DFT results

Hf5Al2N3 (R-3m), -0.5% uniaxial strain along [11-20] / r2SCAN meta-GGA / volume 14.8 Å³/atom
MgCdHg2Te4 (P3m1) / r2SCAN meta-GGA / volume 35.1 Å³/atom
HfFe2B2 (I4/mmm), (001) plane strained biaxially by -0.75% / DFT (PBEsol) / volume 10.0 Å³/atom
Na2UF8 (I4/mmm), +3.6% biaxial strain in the (001) plane / HSE06 hybrid DFT / volume 15.9 Å³/atom
ordered Ga0.4Al0.6P (Cm) / DFT (PBEsol) / volume 20.3 Å³/atom
MnPtZn2 (I4/mmm), at 3 GPa / SevenNet-l3i5 (machine-learned potential) / volume 13.9 Å³/atom
C2H4N2Se2 (P21/c) / r²SCAN+D3(BJ) / volume 13.5 Å³/atom
LiMgAu8Zn2Ga4 (I4/mmm) / MACE-MPA-0 (machine-learned potential) / volume 16.9 Å³/atom
Co2RhNi2Al5 (Amm2), (010) plane strained biaxially by -0.5% / r2SCAN meta-GGA / volume 11.8 Å³/atom
Na2InGaSe4 (I-4) / r2SCAN meta-GGA / volume 28.4 Å³/atom
WIr4Ag3 (I4/mmm) / HSE06 hybrid DFT / volume 15.3 Å³/atom
chalcopyrite cadmium silicon diarsenide / r2SCAN meta-GGA / volume 24.0 Å³/atom
CdBe3Se2Te2 (R3m) / r2SCAN meta-GGA / volume 22.7 Å³/atom
IrCr2SbO8 (Cmmm), -0.75% [001] uniaxial strain / DFT (PBEsol) / volume 10.3 Å³/atom
InTe (Pm-3m), at 1.5 GPa / HSE06 hybrid DFT / volume 27.2 Å³/atom; vs experiment: InTe (Fm-3m) at ambient pressure: volume = 29.22 Å³/atom (diffraction)
zinc blende cadmium(II) selenide, +1.5% [111] uniaxial strain / HSE06 hybrid DFT / volume 29.2 Å³/atom; vs experiment: unstrained CdSe (P63mc): volume = 28.05 Å³/atom (diffraction)
Ba2Pd6GaAs (R-3m), -0.5% [0001] uniaxial strain / MACE-MPA-0 (machine-learned potential) / volume 22.6 Å³/atom
Ni5Ag4 (I4/mmm) / EAM (force field) / volume 14.2 Å³/atom
BaCaSr2Zn2Bi4 (Cm), (001) plane strained biaxially by +1.5% / DFT (PBEsol) / volume 33.0 Å³/atom
ordered Sn0.5Ge0.5Pb2 (Cm), under 4 GPa / DFT (PBEsol) / volume 33.5 Å³/atom
Fe4Co4N (I4/mmm) / MACE-MPA-0 (machine-learned potential) / volume 10.9 Å³/atom
Cd2Hg2SSe3 (R3m) / r2SCAN meta-GGA / volume 28.4 Å³/atom
silver bismuth ditelluride (R3m) / DFT (PBEsol) / volume 35.8 Å³/atom; vs experiment: AgBiTe2 (P-3m1): volume = 29.89 Å³/atom (diffraction)
α-elemental iron / DFT-LDA / volume 10.5 Å³/atom; vs experiment: volume = 11.64 Å³/atom (10 K, diffraction)